Mn3Si (trimanganese silicide) [Pm-3n], at 6 GPa by DFT-PBEsol → volume 10.4 A^3/atom [experiment: Mn3Si (Fm-3m) at ambient pressure: volume 11.67 Å³/atom (diffraction)]
LiO6Pb2Ru [R3] by MACE-MPA-0 (machine-learned potential) (remark: doubtful: it relaxed to a cell whose proportions differ from the given one's by over 8%) → C44 23.01 GPa, ν_H 0.229, aggregate compressional wave velocity V_P 3.139 km/s, aggregate shear-wave velocity V_S 1.860 km/s, elastic Debye temperature θ_D 254.0 K
AlIrLiNb [P4/nmm] by DFT-r2SCAN → volume 15.2 A^3/atom
In2PdPt3 [P4/mmm] by PET-MAD-S 1.6 (machine-learned potential) (remark: doubtful: the cell is unstable against strain in DFT) → arithmetic mean of the Voigt and Reuss shear moduli 41.51 GPa, Hill-averaged Young's modulus 114.4 GPa, C11 186.9 GPa, C12 134.3 GPa, C13 142.5 GPa, C33 201.5 GPa